Computed values

| Crystal | Symmetry | Case | Theory | Remark | Result | observed |
|---|---|---|---|---|---|---|
| Mg4RhNi | P4/mmm | - | r²SCAN | - | unit-cell parameter a 3.136 Å; cell parameter along the c axis 10.20 Å; density ρ 4.287 g/cm³; average nearest-neighbor distance 2.649 Å; minimum interatomic distance 2.645 Å | - |
| 1T-SnSe2 | P-3m1 | Li substituting for Sn, 1 in 9 | r2SCAN+rVV10 | - | unit-cell parameter a 3.867 Å; cell parameter along the c axis 5.756 Å; average bond length at the dopant site (6 nearest neighbors) 2.718 Å; lattice volume change on a per-atom basis -5.838 % | - |
| tetragonal Ca$_2$AgAl$_7$ | P$\bar{4}$m2 | Cu dopant on an Ag site (Cu$_{\mathrm{Ag}}$), 1 in 4 | r²SCAN | - | unit-cell parameter a 4.246 Å; cell parameter along the c axis 11.40 Å; average bond length at the dopant site (4 nearest neighbors) 2.535 Å; lattice volume change on a per-atom basis -0.863 % | - |
| rhombohedral AuCuF$_6$ | R$\bar{3}$ | - | r²SCAN | - | unit-cell parameter a 5.260 Å | - |
| orthorhombic lead(II,IV) oxide | Pbam | Cd dopant on a Pb site (Cd$_{\mathrm{Pb}}$) (site 2 of 2), 1 in 12 | r²SCAN | - | unit-cell parameter a 6.916 Å; cell length b 9.935 Å; cell parameter along the c axis 3.461 Å; average bond length at the dopant site (6 nearest neighbors) 2.596 Å; lattice volume change on a per-atom basis -0.337 % | - |
| monoclinic SnGe$_3$Si | Cm | N dopant on a Ge site (N$_{\mathrm{Ge}}$) (site 1 of 6), 1 in 18 | r²SCAN | - | unit-cell parameter a 13.29 Å; cell length b 3.969 Å; cell parameter along the c axis 10.09 Å; average bond length at the dopant site (4 nearest neighbors) 2.263 Å; lattice volume change on a per-atom basis -3.583 % | - |
| spinel CdCr2S4 | Fd-3m | P substituting for S, 12.5% P | r²SCAN | - | unit-cell parameter a 10.28 Å; average bond length at the dopant site (4 nearest neighbors) 2.427 Å; lattice volume change on a per-atom basis -0.031 % | - |
| pyrite-type palladium diselenide | - | - | r²SCAN | - | unit-cell parameter a 6.237 Å | - |
| tetragonal ytterbium nickel borocarbide | I4/mmm | Ge dopant on a C site (Ge$_{\mathrm{C}}$), 1 in 5 | r²SCAN | - | unit-cell parameter a 3.581 Å; cell parameter along the c axis 10.28 Å; average bond length at the dopant site (2 nearest neighbors) 2.145 Å; lattice volume change on a per-atom basis 4.127 % | - |
| Pt$_4$S$_3$Se$_5$ | - | N dopant on a Se site (N$_{\mathrm{Se}}$) (site 4 of 5) in a sheet, 20% N | r²SCAN | - | unit-cell parameter a 3.576 Å; cell length b 12.24 Å; separation of the outermost nuclei along the surface normal 3.009 Å; average bond length at the dopant site (3 nearest neighbors) 2.099 Å; areal strain based on area per atom -4.415 % | - |
| ScAu2Zn | Fm-3m | Nb substituting for Sc, 12.5% Nb | r²SCAN | - | unit-cell parameter a 6.517 Å; average bond length at the dopant site (8 nearest neighbors) 2.789 Å; lattice volume change on a per-atom basis -0.436 % | - |
| YAgSe2 | P212121 | - | r²SCAN | - | unit-cell parameter a 4.244 Å; cell length b 6.822 Å; cell parameter along the c axis 13.78 Å | - |
| AuCo3N | Pm-3m | - | r²SCAN | - | unit-cell parameter a 3.823 Å | - |
| rhombohedral In$_3$AlP$_3$As | R3m | - | r²SCAN | - | unit-cell parameter a 4.134 Å; cell parameter along the c axis 81.11 Å | - |
| cubic Nb$_3$Al$_2$C | P4$_1$32 | Cd dopant on a Nb site (Cd$_{\mathrm{Nb}}$), 1 in 12 | r²SCAN | - | unit-cell parameter a 7.117 Å; average bond length at the dopant site (2 nearest neighbors) 2.356 Å; lattice volume change on a per-atom basis 0.916 % | - |
| rhombohedral PdNiF$_6$ | R$\bar{3}$ | Cu dopant on a Ni site (Cu$_{\mathrm{Ni}}$), 1 in 4 | r²SCAN | - | unit-cell parameter a 4.903 Å; cell parameter along the c axis 13.52 Å; average bond length at the dopant site (6 nearest neighbors) 1.945 Å; lattice volume change on a per-atom basis 0.759 % | - |
| monoclinic Sn$_5$Ge$_4$Si$_3$ | Pm | - | r²SCAN | - | unit-cell parameter a 7.377 Å; cell length b 4.228 Å; cell parameter along the c axis 10.37 Å | - |
| TaNbO5 | C2 | - | HSE06 | - | unit-cell parameter a 12.78 Å; cell length b 4.879 Å; cell parameter along the c axis 5.553 Å | - |
| tetragonal MgSc$_2$RuC | P4/mmm | - | r²SCAN | - | unit-cell parameter a 4.620 Å; cell parameter along the c axis 3.914 Å | - |
| TaRh5Ga4 | P4/mmm | - | r²SCAN | - | unit-cell parameter a 2.940 Å; cell parameter along the c axis 16.09 Å | - |
| orthorhombic GaSI | Pmn2$_1$ | - | r2SCAN+D3(BJ) | - | unit-cell parameter a 3.819 Å; cell length b 8.994 Å; cell parameter along the c axis 5.150 Å | - |
| MgSc2In | C2/m | - | r²SCAN | - | unit-cell parameter a 6.478 Å; cell length b 6.474 Å; cell parameter along the c axis 4.279 Å; density ρ 4.239 g/cm³; average nearest-neighbor distance 3.133 Å; mean bond length at the Mg site for 12-fold coordination 3.168 Å | - |
| orthorhombic YIrSi | Pnma | - | r²SCAN | - | unit-cell parameter a 6.850 Å; cell length b 4.218 Å; cell parameter along the c axis 7.437 Å | a = 6.788, b = 4.183, c = 7.464 Å (Guinier powder X-ray diffraction, on the paper's own axes) |
| In3GaP2As2 | Fmm2 | Ge substituting for As, 1 in 8 | r²SCAN | - | unit-cell parameter a 8.295 Å; cell length b 8.342 Å; cell parameter along the c axis 11.84 Å; average bond length at the dopant site (4 nearest neighbors) 2.558 Å; lattice volume change on a per-atom basis 0.134 % | - |
| Ba2Au3Zn4Sn | C222 | Ag substituting for Zn (site 2 of 3), 1 in 12 | r²SCAN | - | unit-cell parameter a 6.540 Å; cell length b 6.557 Å; cell parameter along the c axis 10.90 Å; average bond length at the dopant site (4 nearest neighbors) 2.790 Å; lattice volume change on a per-atom basis 0.621 % | - |
| orthorhombic GeCu$_2$O$_4$ | Fddd | Te dopant on a Ge site (Te$_{\mathrm{Ge}}$), 1 in 4 | PBEsol | not the ground state | unit-cell parameter a 7.995 Å; cell length b 7.807 Å; cell parameter along the c axis 10.18 Å; average bond length at the dopant site (4 nearest neighbors) 2.032 Å; lattice volume change on a per-atom basis 3.428 % | - |
| BiTaO4 | Pnc2 | - | r²SCAN | - | unit-cell parameter a 5.435 Å; cell length b 5.299 Å; cell parameter along the c axis 5.717 Å | - |
| Sc2In3GaN6 | P3m1 | - | r²SCAN | - | unit-cell parameter a 3.227 Å; cell parameter along the c axis 15.61 Å | - |
| tetragonal VPd$_6$In | P4/mmm | Ti dopant on a vanadium site (Ti$_{\mathrm{V}}$), 1 in 4 | r²SCAN | doubtful | unit-cell parameter a 3.940 Å; cell parameter along the c axis 7.896 Å; average bond length at the dopant site (12 nearest neighbors) 2.750 Å; lattice volume change on a per-atom basis 0.225 % | - |
| monoclinic MgZn$_3$S$_2$Te$_2$ | Pm | As dopant on a Te site (As$_{\mathrm{Te}}$) (next to 2 Mg and 2 Zn), 12.5% As | r²SCAN | - | unit-cell parameter a 6.667 Å; cell length b 3.998 Å; cell parameter along the c axis 7.288 Å; average bond length at the dopant site (4 nearest neighbors) 2.478 Å; lattice volume change on a per-atom basis -1.829 % | - |
| tetragonal Ti$_4$MoCo$_3$ | P4/mmm | - | r²SCAN | - | unit-cell parameter a 3.035 Å; cell parameter along the c axis 11.81 Å; density ρ 7.085 g/cm³; average nearest-neighbor distance 2.585 Å; minimum interatomic distance 2.535 Å | - |
| monoclinic VTaO$_4$ | P2$_1$/c | - | HSE06 | - | unit-cell parameter a 5.578 Å; cell length b 4.679 Å; cell parameter along the c axis 5.575 Å; density ρ 7.397 g/cm³; average nearest-neighbor distance 1.975 Å; ∠(a, c) of the conventional cell 114.1 degrees | - |